DFT results

In$_{2}$SnI$_{4}$ (C2/m, no. 12) / DSH / calculated E$_{g}$ 2.24 eV
ZnHg3Te4 (R3m), on the lattice of ZnCd3Te4 / optPBE-vdW / calculated E$_{g}$ 0.00 eV
ordered NaGaTe0.5Se1.5 (C2) / HISS / calculated E$_{g}$ 3.15 eV
Cs2RbKClF3 (Pm) / PBEsol+SOC / calculated E$_{g}$ 5.02 eV
AgHg$_{2}$BSe$_{4}$ (I$\bar{4}$, no. 82), (001) in-plane biaxial strain of +1.6% / mBJ / calculated E$_{g}$ 0.55 eV
Cu$_{2}$CdSiSe$_{3}$Te (Cm, no. 8) / CAM-B3LYP / calculated E$_{g}$ 3.92 eV
double perovskite strontium aluminum niobate, +3% biaxial (111) strain at constant perpendicular cell length / DFT (PBEsol) / calculated E$_{g}$ 2.83 eV
tetragonal STO (I4/mcm, no. 140), [110], [001] shear strain component = +3.6% / hybrid DFT (HSE06) / calculated E$_{g}$ 3.32 eV [experimental value: unstrained SrTiO3 (perovskite, I4/mcm): band gap 3.22 eV (single crystal, 8 K, photoluminescence)]
AsOF (Pna2$_{1}$, no. 33) / PBEsol+D3(BJ) / calculated E$_{g}$ 4.09 eV
Nb$_{8}$Ag (I4/mmm, no. 139), (001) in-plane biaxial strain of -1% / hybrid DFT (HSE06) / calculated E$_{g}$ 0.00 eV
WNi$_{3}$ (R$\bar{3}$m, no. 166) / HSE12s / calculated E$_{g}$ 0.00 eV
CaRhNiSi$_{2}$ (I$\bar{4}$m2, no. 119), -1.2% uniaxial strain parallel to [110] / hybrid DFT (HSE06) / calculated E$_{g}$ 0.00 eV
TlHSe (Pm, no. 6), lattice fixed to that of CsHSe / PBE0 / calculated E$_{g}$ 2.15 eV
Be$_{6}$S$_{5}$O (P31m, no. 157) / PBEsol+D3(BJ) / calculated E$_{g}$ 3.61 eV
Ba$_{3}$HfZrTiO$_{9}$ (P3m1, no. 156), (0001) in-plane biaxial strain of +2% / optB88-vdW / calculated E$_{g}$ 2.27 eV
lithium azide (C2/m, no. 12) / DD-PBE0 / calculated E$_{g}$ 6.77 eV
o-zirconium(IV) nitride / hybrid DFT (HSE06) / calculated E$_{g}$ 2.02 eV [experimental value: band gap 1.8 eV (optical absorption)]
cesium tellurite (P321, no. 150) / hybrid DFT (HSE06) / calculated E$_{g}$ 4.73 eV
ordered RbTa$_{0.5}$Nb$_{0.5}$O$_{3}$ (R3m, no. 160) / DD-r²SCANH / calculated E$_{g}$ 4.10 eV
ordered RbNa$_{0.5}$Li$_{0.5}$ZnSe$_{2}$ (C222, no. 21) / evGW0@PBEsol / calculated E$_{g}$ 2.90 eV
MoPt$_{2}$ (Immm, no. 71) / HISS / calculated E$_{g}$ 0.00 eV
Hf$_{2}$RuCu (Fm$\bar{3}$m, no. 225) / sX-LDA / calculated E$_{g}$ 0.00 eV
alpha-arsenic tritelluride / HSE06+D3(BJ) / calculated E$_{g}$ 0.76 eV [experimental value: band gap 1.0 eV (298 K)]
CsZnAs (C2/m) / mBJ / calculated E$_{g}$ 1.77 eV
Zr$_{3}$SeTe$_{5}$ (P3m1, no. 156), (0001) in-plane biaxial strain of -1.6% / DFT-LDA / calculated E$_{g}$ 0.00 eV
K2Tl3InCl6 (C2), on the lattice of K2Tl3InBr6 / optB88-vdW / calculated E$_{g}$ 2.95 eV
ordered ZrS$_{0.5}$Se$_{0.5}$Te (P3m1, no. 156), at 0.5 GPa / HSE06+D3(BJ) / calculated E$_{g}$ 0.00 eV
CoAsS (P213), on the lattice of RhAsS / DD-r²SCANH / calculated E$_{g}$ 1.31 eV [experimental value: unstrained CoAsS (cobaltite, Pca21): band gap 0.75 eV (298 K)]
ordered Sr$_{0.5}$Ca$_{0.5}$F$_{2}$ (I4$_{1}$/amd, no. 141) / HISS / calculated E$_{g}$ 10.30 eV
Ti$_{3}$SnO$_{8}$ (P$\bar{4}$3m, no. 215), lattice fixed to that of Zr$_{3}$SnO$_{8}$ / DFT (r2SCAN) / calculated E$_{g}$ 2.16 eV
Mg$_{5}$CdO$_{6}$ (P$\bar{3}$m1, no. 164), lattice fixed to that of Mg$_{5}$ZnO$_{6}$ / hybrid DFT (HSE06) / calculated E$_{g}$ 4.48 eV
Rb$_{2}$ZnO$_{2}$ (Ibam, no. 72) / DD-RSH-CAM / calculated E$_{g}$ 5.47 eV